According to r2SCAN+rVV10, ZnGa4TcTe8 [#81] has a net spin moment of 0.00 μB/atom.
At the DFT-r2SCAN level, MgAl2SiAs4 [I-4] shows an enthalpy of formation of -0.49 eV/atom.
At the AFQMC on cohesion (against r2SCAN+rVV10) level, NaBaAs [P-62m] shows a cohesive energy correction ΔE_coh from AFQMC of -0.23 eV/atom.
According to DFT-PBE, Sm2Zn17 [#166] has a volume per atom of 16.3 Å3/atom. In experiments on it, the volume is 16.31 Å³/atom (diffraction).
At the r2SCAN+rVV10 level, Cu2GaTe3 [Cc] shows a volume per atom of 26.0 Å3/atom.
At the DFT-r2SCAN level, Cu3Cl4 [#215] shows a net spin moment of 0.14 μB/atom.
At the r2SCAN with independent particles and G0W0's gap, at long wavelengths level, ThNF [R-3m] (gap: G0W0, wavelength: 589, thickness: 500) shows an index of refraction n(λ → ∞) at the independent-particle level of 2.17 and an independent-particle birefringence Δn in the long-wavelength limit of 0.084.
At the DFT-r2SCAN level, Pr2Al5Si [#38] shows a shear modulus of 50 GPa and a modulus of elasticity of 122 GPa.